Simulation summary

According to GGA-PBE, the (11-20) facet of ordered Na$_{0.5}$K$_{0.5}$Cl [R-3m] (10.6 Å film) has a CBM depth below vacuum of 1.65 eV.
According to GGA-PBEsol, the (110) surface of Heusler MnNi2Ge [Fm-3m] (8.1 Å film) has a workfunction of 4.65 eV.
According to GGA-PBE, an As$_\text{Te}$ center in antifluorite dilithium telluride [Fm-3m] (6.25% As) has a computed largest energy gap near the Fermi level of 2.701 eV and a computed energy of the lowest unoccupied state relative to the highest occupied state of 0.000 eV.
At the GGA-PBE level, a neutral Zr vacancy (next to 2 C and 4 N) in Zr3CN2 [P-1] (24-atom cell, from the pure elements) shows a formation energy of 4.77 eV.
At the rVV10 level, the (110) facet of L10 CoPt (3.8 Å film) shows a net spin moment of 1.27 μB/atom.
At the r²SCAN level, an Al$_\text{Sn}$ center (next to 4 Sn) in ordered Sn$_{0.5}$Ge$_{0.3}$Si$_{0.2}$ [Cm] (1 in 15) shows a DOS within ~0.4 eV of E$_F$ of 0.101 states/eV per atom.
At the GGA-PBEsol level, a neutral Al-on-P antisite (site 2 of 3) in Al4P3Sb [R3m] (32-atom cell) (remark: doubtful: the moment doesn't fit the electron count, so bands are partly filled on this k-mesh) shows a total spin magnetic moment of the cell of 1.084 μ_B and a highest spin moment of any atom of 0.096 μ_B.
According to DFT-LDA, the (110) facet of sphalerite-type cadmium(II) selenide (6.6 Å film) has an E$_{vac}$ − E$_{VBM}$ of 5.84 eV. In the lab, CdSe (wurtzite, P63mc) shows an ionisation energy of 6.62 eV ((110) face, photothreshold).
According to PBE+rVV10L, a sheet of ordered AlSe$_{0.5}$S$_{0.5}$ [R3m] (1 layer) has a computed direct band gap of 2.678 eV.
At the rVV10 level, a sheet of H$_4$FeMnO$_4$ [P2/m] (1 layer) (remark: not the ground state) shows a net spin moment of 0.91 μB/atom.
According to GGA-PBEsol, the (11-20) surface of Nb2CN [P3m1] (4.9 Å film) has a surface energy per unit area of 1.60 J m⁻².
At the DFT-LDA level, the (0001) facet of omega-phase titanium (9.3 Å film) shows a DOS within ~0.2 eV of E$_F$ of 1.115 states/eV per atom.
At the DFT-LDA level, WSO6 [R-3] shows a reciprocal of the direction-averaged inverse hole effective mass of 2.785 mₑ, a shear modulus (VRH average) of 149.4 GPa, an E$_{VRH}$ of 329.5 GPa, a highest zone-center phonon frequency of the computed cell of 991.0 cm^-1, a VRH Poisson's ratio of 0.103 and a longitudinal sound velocity v$_l$ (polycrystalline) of 7.076 km/s.
According to PBE+D3(BJ), a sheet of BiSbSTe$_2$ [R3m] (3 layers) (remark: doubtful) has a workfunction of 4.01 eV.
At the PBE+D3(BJ) level, a sheet of Sb2SeTe2 [R3m] (1 layer) shows an average electron effective mass of 0.11 mₑ.
According to optB88-vdW, the (110) facet of chalcopyrite zinc tin antimonide (8.9 Å film) (remark: doubtful: the gap is so narrow that the bands may be crossed or inverted) has a computed direct band gap of 0.610 eV. As measured, bulk ZnSnSb2 (I-42d) has a band gap of 0.4 eV.
At the PET-MAD-S 1.6 (machine-learned potential) level, a neutral V$_\text{Mg}$ center in MgLuIn$_3$Ga$_3$ [P-4m2] (32-atom cell, from the pure elements) shows a formation energy of 0.39 eV.
According to PET-OMat-S+D3(BJ) (machine-learned potential), GaAsP$_2$ [Cm] (remark: without LO-TO splitting) has a highest optical phonon frequency at Γ of 354 cm^-1.
According to GGA-PBE, the (11-20) facet of TaSi$_3$C$_4$ [P3m1] (7.9 Å film) has a workfunction of 4.17 eV.
At the GGA-PBEsol level, the (110) surface of MnCoAl2 [P4/mmm] (7.9 Å film) shows a workfunction of 4.77 eV.
At the GGA-PBE level, Al substituting for Si (site 5 of 9) in Ge7Si9 [Pm] (1 in 18) (remark: doubtful: it includes the strain energy of another functional's geometry) shows a substitution energy of 0.56 eV.
At the HSE level, a neutral V$_\text{In}$ center (site 1 of 3) in In$_3$AlP$_3$As [Pm] (32-atom cell) (remark: doubtful: the step to a band edge, which was taken from another method's bands, may not hold here) shows a computed largest energy gap near the Fermi level of 0.898 eV and a computed energy of the lowest unoccupied state relative to the highest occupied state of 0.313 eV.
At the r2SCAN+rVV10 level, a sheet of TaSnSe$_4$ [C2/m] (2 layers) shows a DOS within ~0.2 eV of E$_F$ of 0.251 states/eV per atom.
According to PBE+D3(BJ), ordered InSe$_{0.75}$S$_{0.25}$ [C2/m] has a computed energy gap of 0.49 eV.
At the r2SCAN+rVV10 level, a sheet of ZrSSe [P3m1] (5 layers) (remark: doubtful) shows a CBM depth below vacuum of 5.56 eV.
According to GGA-PBE, phosphorus on the selenium site in WVS2Se2 [P-6m2] (1 out of 8) (remark: doubtful) has a total spin magnetic moment of the cell of 2.555 μ_B.
According to GGA-PBEsol, the (100) facet of Hg$_3$SeTe$_2$ [I-4m2] (4.5 Å film) has a surface energy per unit area of 0.15 J m⁻².
At the GGA-PBEsol level, the (11-20) facet of vanadium monocarbide (VC) [P-6m2] (5.6 Å film) shows a net spin moment of 0.02 μB/atom.
At the HSE06@PBE level, B$_2$TaNbO$_8$ [I-4m2] shows a computed energy gap of 4.95 eV.
At the r²SCAN level, the (001) facet of rutile molybdenum(IV) oxide (6.7 Å film) shows a workfunction of 4.13 eV. In experiments on MoO2 (monoclinic distorted rutile, P21/c), the work function is 5.15 eV (VLEED).
According to GGA-PBE, a Sn$_\text{Sc}$ center (next to 4 S and 2 Se) in a sheet of ordered Sc$_2$S$_{1.5}$Se$_{1.5}$ (1 in 8) (remark: doubtful: the moment doesn't fit the electron count, so bands are partly filled on this k-mesh) has a total spin magnetic moment of the cell of 0.555 μ_B and a highest spin moment of any atom of 0.131 μ_B.
At the GGA-PBEsol level, a K$_\text{Ba}$ center in CeMg2Si2-type BaPd$_2$As$_2$ (16.7% K) shows a DOS within ~0.4 eV of E$_F$ of 0.546 states/eV per atom.